Simulation summary

We ran HSE06 hybrid DFT on neutral interstitial B in rhombohedral BN (simulation box of 50 atoms) (remark: doubtful) and found that its calculated maximum bandgap in the neighbourhood of the Fermi energy is 1.634 eV. When undoped BN (3-layer polytype, R3m) is measured, the optical gap is 5.95 eV (8 K, micro-photoluminescence).
When a sheet of TaSiTe (space group P4/nmm) (1 layer) is calculated with rVV10, the heat of formation is -0.21 eV atom⁻¹.
We ran HSE06 hybrid DFT on the (0 1 0) facet of MgPtPd4 (space group Cmmm) (t_film = 11.6 Å) and found that its calculated Eg is 0.00 eV.
When a Mn substitutional on Ti in Ti2TaSn (space group P4_2/mmc) (substitution level 1/16) is calculated with DFT (PBEsol), the energy of substitution is 0.61 eV.